Computed values

[r²SCAN] AlTi2V2N3 (space group P63/mmc): ρ = 5.14 g cm⁻³, energy relative to competing phases = 11 meV/atom, E_coh = 6.01 eV atom⁻¹, D(E_F) = 0.25 per eV per atom
[r2SCAN+U, quasi-harmonic to first order] NiSnF6 (space group R-3): average linear thermal expansion coefficient at room temperature (r2SCAN+U) = 23.4 ppm/K, average Grüneisen parameter at room temperature (r2SCAN+U) = 0.62, thermal pressure coefficient (∂P/∂T)_V at room temperature (r2SCAN+U) = 1.61 MPa/K, lattice thermal expansion coefficient d(ln a)/dT at room temperature (r²SCAN+U) = 34.8 ppm/K, b-axis thermal expansion coefficient at room temperature (r2SCAN+U) = 34.8 ppm/K, coefficient of linear thermal expansion (CLTE) in the c direction at room temperature from r2SCAN with a Hubbard U correction = 0.5 ppm/K
[AMSET, without screening, in r2SCAN+U with spin-orbit coupling] Ca4Ag2O7 (space group P21/c), temperature: 600, carriers: holes, doping: 19: hole mobility at 600 K (AMSET) = 4 cm² V⁻¹ s⁻¹, thermoelectric power from AMSET for 10¹⁹ holes/cm³ at 600 K = 421 μV K⁻¹, maximum p-type power factor at 600 K from AMSET = 2.9 μW/(cm K²)
[r2SCAN0] Y3GaO6 (space group Cmc21) (remark: without LO-TO splitting): ω_max(Γ) = 704 cm^-1
[Boltzmann equation in r2SCAN+rVV10] AgZn2AlTe4 (space group I-42m): coherence fraction κ_C/(κ_P + κ_C) at room temperature from r2SCAN BTE calculations = 2.00 %, κ_L,max/κ_L,min at room temperature (r2SCAN, BTE) = 1.15, κ_lat along the lowest-conductivity axis (T = 300 K, BTE, r²SCAN) = 4.08 W/(m·K), average frequency-normalised phonon linewidth at room temperature (Boltzmann transport, r2SCAN) = 1.40 %, direction-averaged lattice thermal conductivity κ_L at room temperature from dispersion-corrected r2SCAN = 4.5 W/(m·K)
[r²SCAN] Na2Pd3Sn5 (space group Pnma): ρ = 7.32 g cm⁻³, energy relative to competing phases = 37 meV/atom, E_coh = 3.47 eV atom⁻¹, D(E_F) = 0.35 per eV per atom
[r²SCAN] Mg5Se4S (space group Cmc21), (100) surface: surface energy γ = 0.5 J/m2
[r²SCAN] Sc4As3Se (space group Cmmm): line resistivity at 8 nm linewidth and 300 K (square cross-section, r2SCAN with any spin-orbit coupling correction) = 32.2 μΩ cm, Drude relaxation time at room temperature (r2SCAN, with any spin-orbit correction) = 20.3 fs, r2SCAN Ziman electron-phonon resistivity at 77 K, SOC-corrected where applicable = 1.69 μΩ cm, ħω_p (r2SCAN, incl. any SOC correction) = 3.83 eV, phonon-limited temperature coefficient of resistivity α (300 K) = 0.386 % per K, r2SCAN electrical resistivity anisotropy ratio (max/min, including any SOC correction) = 1.03
[r²SCAN] alpha-ThSi2-type LaGe2 (space group I41/amd): volume per atom = 24 Å³/atom
[HSE06] orthorhombic ZnSiN2 (space group Pna21): highest principal lattice thermal conductivity at room temperature from the Peierls–Boltzmann equation with the HSE06 hybrid functional = 61.07 W/(m·K), increase in lattice thermal conductivity on isotopic purification at room temperature (HSE06) = 3.4 %
[r²SCAN] rocksalt BaO (space group Fm-3m): ρ = 5.98 g cm⁻³, energy relative to competing phases = -511 meV/atom, E_coh = 5.20 eV atom⁻¹ [experiment: density = 6.001 g/cm³ (rock salt, 296 K, X-ray density), cohesive energy = 235 kcal/mol (atomization energy per formula unit)]
[HSE06 with independent particles] KGdS2 (space group R-3m): constringence from HSE06 hybrid-functional bands = 16.2, ε_∞ (HSE06-IPA) = 4.54, α_HSE06(193 nm) = 60.77 per μm
[r2SCAN+rVV10] BaAg4Te3 (space group P4/mmm): ρ = 7.28 g cm⁻³, energy relative to competing phases = 47 meV/atom, E_coh = 3.36 eV atom⁻¹
[AMSET without the carriers' screening of phonons (r2SCAN's bands fitted to HSE06's, with spin-orbit coupling)] AgZn2InTe4 (space group I-4), temperature: 900, bands: hse06, carriers: electrons, doping: 19: polar optical phonon scattering rate of electrons in the pure crystal at 900 K = 67.7 per ps, AMSET thermopower at n = 10¹⁹ cm⁻³ and T = 900 K = -202 μV K⁻¹
[r²SCAN] Ca9Mg4Ni (space group P63/mmc): ρ = 1.86 g cm⁻³, energy relative to competing phases = 14 meV/atom, E_coh = 2.22 eV atom⁻¹, D(E_F) = 0.93 per eV per atom
[HSE06] Na2CdGe2S6 (space group Cc): computed smallest direct band-gap energy E_g,dir = 3.45 eV
[r²SCAN] Sc4TaRu5 (space group R-3m): magnetization M = 0.0 μB/atom
[r²SCAN] La3Rh4P4 (space group Immm): bulk elastic modulus = 137 GPa
[r2SCAN+rVV10] MgAl2SiN4 (space group Pmn21): magnetization M = 0.0 μB/atom
[r2SCAN+rVV10] Au4InSb3 (space group Cmmm): shear modulus = 21 GPa, modulus of elasticity in tension = 58 GPa
[r2SCAN+rVV10] PbSb2O6-type CaSb2O6: shear modulus = 59 GPa, modulus of elasticity in tension = 152 GPa
[HSE06] polar orthorhombic HfO2 (space group Pca21): computed band gap = 6.1 eV [experiment: HfO2 (phase not stated): band gap = 5.6 eV (approximate, gate dielectric)]
[r2SCANh] BiScO4 (space group I41md) (remark: without LO-TO splitting): ω_max(Γ) = 705 cm^-1
[AMSET without the carriers' screening of phonons (r2SCAN's bands fitted to HSE06's, with spin-orbit coupling)] olivine-type Mg2GeSe4: polar optical phonon (POP) fraction of intrinsic hole scattering at room temperature = 98 %, ratio of the maximum p-type power factor along the best axis to the worst-axis power factor at the same carrier concentration (AMSET, 300 K) = 4.0, (S²σ)_max for hole doping along the highest-PF axis (AMSET, T = 300 K) = 4.6 μW/(cm K²), σ (p = 10¹⁹ cm⁻³, 300 K, AMSET) = 20 S/cm, hole mobility at p = 10¹⁹ cm⁻³ and 300 K (AMSET) = 12 cm² V⁻¹ s⁻¹
[r²SCAN] WAl12 (space group Im-3): ΔE_f = -0.1 eV atom⁻¹
[r²SCAN] Li4CaZn2 (space group R-3m): volume per atom = 20 Å³/atom
[r²SCAN] BaMn2P2 (space group I4/mmm): largest local moment = 3.70 Bohr magnetons, saturation magnetic polarisation J_s = 0.00 T [experiment: ordered moment = 4.2 μB (for Mn, give or take 0.1, at a low temperature)]
[r2SCANh] Ba(SCN)Cl (space group P21/m): magnetization M = 0.0 μB/atom
[r²SCAN] MnFeGa (space group Pnma), (010) surface: work function = 4.4 eV
[HSE06] Ho2CCl2 (space group R-3m) (remark: 4f levels left out): computed band gap = 1.6 eV
[HSE06] Ti3SnO8 (space group Immm): computed smallest direct band-gap energy E_g,dir = 3.39 eV, computed SOC-corrected band gap = 3.39 eV
[r²SCAN] Ca4Bi6O13 (space group Amm2): ΔE_f = -2.0 eV atom⁻¹